First-principles data

- strontium nitride SrN6 (space group Fddd, No. 70), at 5 GPa: HSE06 a 5.991 angstrom, lattice constant b 11.43 angstrom, c 11.16 angstrom, D_calc 2.984 g/cc, mean nearest-neighbour (NN) spacing 1.364 angstrom, shortest bond length from Sr to its first coordination sphere 2.589 angstrom; vs measured: SrN6 (Fddd) at ambient pressure: density = 2.73 g/cm³; SrN6 (Fddd): a = 6.12, b = 11.546, c = 11.826 Å (single crystal, single-crystal X-ray diffraction, on the paper's own axes)
- intermetallic SrPdIn (space group C2/m, No. 12): r2SCAN ρ(300 K) 29.0 μΩ·cm